Calculated properties

lillianite Pb3Bi2S6 / optB86b-vdW / calculated smallest valence-to-conduction band separation at the same k-point 0.70 eV
SrHfO3 (space group Pnma) / r2SCANh / calculated smallest valence-to-conduction band separation at the same k-point 5.67 eV [lab value: SrHfO3 (Pnma): band gap = 6.1 eV (film, spectroscopic ellipsometry)]
Rb3Sb2Br9 (space group P-3m1, no. 164) / HSE06+D3 / calculated smallest valence-to-conduction band separation at the same k-point 2.29 eV [lab value: optical gap = 2.48 eV (at an unstated temperature)]
tolbachite (copper(II) chloride) / rVV10 / calculated smallest valence-to-conduction band separation at the same k-point 0.58 eV
potassium metasilicate (K2SiO3) (space group P21/c, no. 14) / LDA / calculated smallest valence-to-conduction band separation at the same k-point 4.06 eV
CsYHgSe3 (space group Cmcm, no. 63), on the r2SCAN+rVV10 structure / G0W0@r2SCAN, plus r2SCAN's shift by spin-orbit coupling / calculated smallest valence-to-conduction band separation at the same k-point 2.74 eV [lab value: band gap = 2.54 eV (single crystal, (001) face, single-crystal optical absorption)]
nickel orthoborate (Ni3(BO3)2) (space group Pnnm, no. 58) / HSE06 / calculated smallest valence-to-conduction band separation at the same k-point 4.99 eV
Cs2ZnGe3Se8 (space group P212121, no. 19) / PBE+D3 / calculated smallest valence-to-conduction band separation at the same k-point 1.28 eV [lab value: band gap = 2.31 eV (orthorhombic)]